[DFT (r2SCAN)] Nb3PbC (#63), same cell size and shape as Nb3SnC: density of states within about 0.2 eV of the Fermi level = 0.568 states/eV per atom
[hybrid DFT (HSE06)] ScCrW4 (#8): theoretical band gap = 0.00 eV
[DFT (LDA)] C14H8AuP6O2 (#2), pressurized to 3 GPa: theoretical band gap = 0.00 eV
[AM05] TaMo2C2 (#166): density of states within about 0.2 eV of the Fermi level = 0.482 states/eV per atom
[DFT (r2SCAN)] Ca2ScAgTe4 (P2/m): formation energy = -1.35 eV per atom
[BEEF-vdW] Nb2TaC2 (#15): volume = 13.1 Å³ per atom
[DFT (PBEsol)] Cd3Hg2S4Se (#44): formation energy = -0.32 eV per atom
[hybrid DFT (HSE06)] CdHg2Zn2S5 (#160), pressurized to 2 GPa: electron effective mass = 0.14 electron masses
[DFT (PBEsol)] PbSiSb2 (P3m1): formation energy = 0.33 eV per atom
[PET-OMat-S (machine-learned potential)] Cr3Co (#63): shear modulus (Hill average) = 88.27 GPa, Young's modulus (Hill average) = 222.3 GPa, Poisson's ratio (Hill average) = 0.259, longitudinal speed of sound in a polycrystal = 5.904 km/s, transverse speed of sound in a polycrystal = 3.366 km/s, elastic Debye temperature = 494.1 K
[DFT (PBEsol)] MnHgTe2 (#166), tetrahedral magnetic structure: mean distance to the nearest neighbour = 2.820 Å
[DFT (r2SCAN)] Zr3C2 (#127): formation energy = -0.31 eV per atom
[DFT (r2SCAN)] manganese metagermanate (#155) (remark: not the ground state): magnetic moment = 1.00 μB per atom
[DFT (PBEsol)] Ba2Cu2HfS5 (#12): bulk modulus = 62 GPa
[MACE-MPA-0 (machine-learned potential)] Hf5Zn3 (P4/mmm), -3% biaxial strain in the (001) plane: volume = 19.1 Å³ per atom
[DFT (r2SCAN)] B11 TiAu (P4/nmm), +1.6% uniaxial strain along [001]: mean transverse strain = -0.628 %
[DFT (r2SCAN)] Cs2RbRhO6 (#225), +2% (001) biaxial strain, out-of-plane dimension fixed (remark: doubtful: the average over energy may be far from the value at the Fermi level itself, and can even change the other way): density of states within about 0.2 eV of the Fermi level = 1.351 states/eV per atom
[DFT (r2SCAN)] MgIn2SeSTe2 (#1), ordered P1 structure with 50% unlike-atom pairs: formation energy = -0.77 eV per atom
[vdW-DF2] Sr6AsP2At3 (#12), uniaxial ε_[100] = +2%, ε⊥ = 0: theoretical band gap = 1.49 eV
[SevenNet-l3i5 (machine-learned potential)] Mg2Pd2Ga3 (#12): shear modulus (Hill average) = 15.84 GPa, Young's modulus (Hill average) = 44.62 GPa, Poisson's ratio (Hill average) = 0.408, longitudinal speed of sound in a polycrystal = 3.999 km/s, transverse speed of sound in a polycrystal = 1.574 km/s, elastic Debye temperature = 204.7 K
[DFT (PBEsol)] TaNbSi2P2 (Pm): mean distance to the nearest neighbour = 2.524 Å, mean distance from the Si site to its first shell of neighbours = 2.907 Å
[DFT (LDA)] In7GaSb8 (P-4m2), +1.6% uniaxial strain along [110]: theoretical band gap = 0.00 eV
[r²SCAN+rVV10] NbMoCN (#156) (remark: doubtful: it includes the strain energy of another functional's geometry): formation energy = -0.56 eV per atom
[DFT (LDA)] NbWMo2Si2Ge6 (#44): density of states within about 0.4 eV of the Fermi level = 0.307 states/eV per atom
[hybrid DFT (HSE06)] Ta2Se3 (#11), (100)-plane biaxial strain: -0.75%: density of states within about 0.2 eV of the Fermi level = 0.283 states/eV per atom, energy relative to the unstrained cell = 0.922 meV/atom, mean in-plane stress, positive in tension = -1.218 GPa
[DFT (LDA)] VSn4Te10 (#164): density of states within about 0.4 eV of the Fermi level = 0.768 states/eV per atom, spin polarisation near the Fermi level = 21.48 %, largest spin moment on one atom = 2.369 μB
[HSE03] WMn4Al (#216) (remark: doubtful): volume = 16.1 Å³ per atom
[DFT (r2SCAN)] ordered In0.5Al0.5P (#115), +3% axial strain in the [001] direction: theoretical smallest direct gap = 2.065 eV; vs measured: In0.5Al0.5P (alloy, F-43m): smallest direct gap = 2.69 eV (film, 5 K)
[DFT (r2SCAN)] TiNiGe (P-6m2): formation energy = -0.60 eV per atom
[HSE06@PBE] Li2HCl (R-3m), +3% biaxial strain in the (0001) plane: theoretical band gap = 4.98 eV
[DFT (r2SCAN)] Zr3TiO8 (P-43m), +1.2% biaxial strain in the (001) plane: energy relative to the unstrained cell = 3.893 meV/atom, mean in-plane stress, positive in tension = 4.966 GPa
[DD-r²SCANH] C6H10O3 (#145), pressurized to 4 GPa: theoretical smallest direct gap = 8.386 eV